Task: estimate the r2SCAN result for La₆PtAg₅ (Cmmm, #65).
Answer: mean atomic volume 27.1 Å3/atom

Q: What does r2SCAN give for Gd₂BeSi₃ (Fmmm, #69)?
A: The mean atomic volume is 18.3 Å3/atom.

In the lab, HfPtSi (Pnma) shows a volume of 15.91 Å³/atom (diffraction).
Task: estimate the LDA result for HfPtSi (Pnma, #62).
Answer: mean atomic volume 15.4 Å3/atom

Experimentally, AgCd2GaS4 (Pmn21) has a volume of 23.30 Å³/atom (293 K, diffraction).
Task: estimate the r2SCAN result for AgCd₂GaS₄ (I4̄2m, #121).
Answer: mean atomic volume 23.4 Å3/atom

In the lab, Co2TiSn (Fm-3m) shows a volume of 13.96 Å³/atom (diffraction).
Task: estimate the r2SCAN result for Co₂TiSn (P4/mmm, #123).
Answer: mean atomic volume 14.3 Å3/atom

Task: estimate the r2SCAN result for K₂Y₄Cu₄Se₉ (C2/m, #12).
Answer: mean atomic volume 23.9 Å3/atom

Q: What does r2SCAN+rVV10 give for Sc₃BiO (Pm3̄m, #221)?
A: The mean atomic volume is 18.0 Å3/atom.

Task: estimate the r2SCAN+rVV10 result for CsZnBi (P-6m2).
Answer: mean atomic volume 38.1 Å3/atom

Task: estimate the r2SCAN+D4 result for NbTeSe (R3m, #160).
Answer: mean atomic volume 25.2 Å3/atom

In the lab, Pd3Sn (Pm-3m) shows a volume of 15.61 Å³/atom (diffraction).
Q: What does LDA give for Cu3Au-type Pd₃Sn?
A: The mean atomic volume is 15.3 Å3/atom.

Q: What does r2SCAN+rVV10 give for Ho₂SiI₂ (R3̄m, #166)?
A: The mean atomic volume is 31.6 Å3/atom.

Q: What does r2SCAN give for VMn₂NiP₂ (Pmc2₁, #26)?
A: The mean atomic volume is 12.2 Å3/atom.